Benchmark for RbZnF3 (Pm-3m)

Lattice constant a
- calculated, DFT-LDA: 4.035 Å
- lab: 4.11 Å (cubic perovskite, low-temperature phase)
- lab: 4.122 Å